S₇SeSn₃Zr [P3m1] by HISS => computed smallest direct gap 2.215 eV
lutetium aluminum oxide (LuAlO₃) [R3̄c] by DFT (PBEsol) => computed smallest direct gap 5.083 eV
BeZn3Te4 [R3m], +4.5% shear strain between [1-100] and [0001] by HISS+SOC => computed smallest direct gap 2.601 eV
Al2PAs [I-42d] by evGW0@PBEsol => computed smallest direct gap 2.264 eV
ordered Ga₀.₅Al₀.₅N [I4̄2d], biaxial ε∥ = -0.75%, (001) plane by r2SCAN meta-GGA => computed smallest direct gap 3.498 eV
Br₂ClF₄IRb₄ [Amm2], using the Cs₄Br₂IClF₄ cell parameters by HSE06 hybrid DFT => computed smallest direct gap 3.627 eV
ordered In₀.₅Ga₀.₅P [P3m1] by DSH => computed smallest direct gap 1.541 eV; vs experiment: In0.5Ga0.5P (alloy, F-43m): band gap 1.9 eV (298 K, direct, random alloy (disordered Ga/In))
ScInCaSe3 [Cmcm] by HSE06 hybrid DFT => computed smallest direct gap 1.898 eV
CdClLiSe [R3m], using the LiMgSeCl cell parameters by HSE06 hybrid DFT => computed smallest direct gap 2.638 eV
Hf2TiS6 [P-3m1] by DD-RSH-CAM => computed smallest direct gap 1.754 eV
BiGaTeO6 [P312] by HLE17 => computed smallest direct gap 2.924 eV; vs experiment: band gap 3.49 eV (298 K, UV-vis diffuse reflectance)
MgBe2S3 [Cc] by TASK => computed smallest direct gap 4.782 eV
B₂GaP₂Sb [P3m1] by sX-LDA => computed smallest direct gap 0.771 eV
silver vanadium telluride (Ag₃VTe₄) [P4̄3m], biaxial ε∥ = +1%, (110) plane by r2SCAN meta-GGA => computed smallest direct gap 0.780 eV
AlAs₃Ga₄N₂ [C2], at a pressure of 16 GPa by HISS => computed smallest direct gap 1.946 eV
BaCa₂La₄O₁₀Sr [I422] by HSE06 hybrid DFT => computed smallest direct gap 4.480 eV
scheelite O₄ScV, biaxial ε∥ = +0.75%, (001) plane by HSE06 hybrid DFT => computed smallest direct gap 4.097 eV, energy relative to the unstrained cell 1.249 meV/atom, mean in-plane stress, positive in tension 2.516 GPa; vs experiment: unstrained O4ScV (I41/amd): optical gap 3.49 eV (77 K, lowest band of the luminescence excitation spectrum)
alpha-PbO2-type SnO2 [Pbcn], +1.6% biaxial strain in the (001) plane by LDA (VWN) => computed smallest direct gap 1.090 eV; vs experiment: SnO2 (Pbcn): band gap 3.74 eV (film, optical transmission)
Ga2TaAsO8 [Cmmm], -3.6% biaxial strain in the (010) plane, other dimensions held by HSE06 hybrid DFT => computed smallest direct gap 3.708 eV, energy relative to the unstrained cell 65.34 meV/atom, mean in-plane stress, positive in tension -31.27 GPa
ILi₃O [Pm3̄m] by DFT-LDA => computed smallest direct gap 4.100 eV
magnesium mercury sulfide (MgHg₂S₃) [Cc] by HSE06 hybrid DFT => computed smallest direct gap 1.615 eV
MgO₈P₂Si [C2/m] by B3PW91 => computed smallest direct gap 7.400 eV
4H-CSi, biaxial ε∥ = -0.5%, (101̄0) plane by GFN1-xTB (tight binding) => computed smallest direct gap 3.112 eV; vs experiment: unstrained CSi (3C, F-43m): smallest direct gap 6.0 eV (298 K)
calcium lanthanum oxide (CaLa₂O₄) [Fd3̄m] by HSE06 hybrid DFT => computed smallest direct gap 5.347 eV, hole mass (harmonic mean over directions) 2.180 m_e
barium strontium titanium oxide (BaSr₂Ti₃O₉) [P4/mmm], using the BaSr₂Hf₃O₉ cell parameters by HSE06 hybrid DFT => computed smallest direct gap 3.188 eV
FH₂K₃ [Immm], at a pressure of 4.5 GPa by HSE06 hybrid DFT => computed smallest direct gap 5.334 eV
V2O5 [C2/m], on the lattice of Nb2O5 by HSE06 hybrid DFT => computed smallest direct gap 2.092 eV; vs experiment: unstrained V2O5 (Pmmn): smallest direct gap 2.3 eV (powder, diffuse reflectance)
Pb5SeTe4 [C2/m], +1% biaxial strain in the (010) plane by HSE06 hybrid DFT => computed smallest direct gap 1.109 eV, energy relative to the unstrained cell 1.700 meV/atom, mean in-plane stress, positive in tension 0.809 GPa
molybdenum nitride (MoN₂) [P6̄m2], biaxial ε∥ = -3%, (0001) plane by OFR2 => computed smallest direct gap 1.120 eV
Hg2AgAlTe4 [I-42m] by r²SCANh => computed smallest direct gap 0.953 eV
sodium mercury selenide (Na₂HgSe₂) [I4/mmm] by HSE06 hybrid DFT => computed smallest direct gap 2.307 eV
wurtzite MgTe [P63mc] by HSE06 hybrid DFT => computed smallest direct gap 3.295 eV; vs experiment: band gap 3.49 eV (β, wurtzite, direct)